Simulation summary

[r2SCAN+rVV10] Cu2RbI3 [Cmcm]: mean atomic volume = 33.1 Å³ per atom
[r2SCANh] BiAcRa2O6 [Fm-3m]: formation energy per atom = -2.48 eV/atom
[HSE] ordered Hg0.5Cd0.5O [Cm]: calculated smallest valence-to-conduction band separation at the same k-point = 1.74 eV, ρ = 9.12 g cm⁻³
[r2SCAN+rVV10] HfPdSrTe3 [Cmcm]: formation energy per atom = -1.13 eV/atom
[r²SCAN] Pd7Gd [Fm-3m] (remark: the magnetic order is undecided): maximum magnetic moment on an individual atom = 6.99 μ_B, saturation magnetization = 0.62 T, Fermi-level spin polarization magnitude = 9 %, energy advantage of parallel spin alignment over the best alternative arrangement = 0.0 meV per magnetic atom
[r2SCAN+D4] I7Cl [P1]: ρ = 4.31 g cm⁻³
[r2SCAN+rVV10] vacancy-ordered double perovskite Cs2TeBr6 [Fm-3m]: mean atomic volume = 35.6 Å³ per atom; vs experiment: volume 35.85 Å³/atom (diffraction)
[r²SCAN] ThCuTlSe3 [Cmcm]: r2SCAN-calculated ε_inf = 7.49
[r²SCAN] Fe7Ir [Im-3m]: mean atomic volume = 12.2 Å³ per atom
[r2SCAN+rVV10] VK3S4 [Cmc21] (remark: the crystal is unstable): decomposition energy for release of solid S = 1.25 eV per S atom
[r²SCAN] Rh2MgB2 [C2/c]: ρ = 5.83 g cm⁻³, energy above the convex hull of competing phases = 144 meV atom⁻¹, cohesive energy per atom = 5.34 eV/atom, D(EF) = 0.12 per eV per atom
[r2SCAN+rVV10] Pt2TlSe3 [R-3m]: ρ = 9.68 g cm⁻³, energy above the convex hull of competing phases = 11 meV atom⁻¹, cohesive energy per atom = 4.27 eV/atom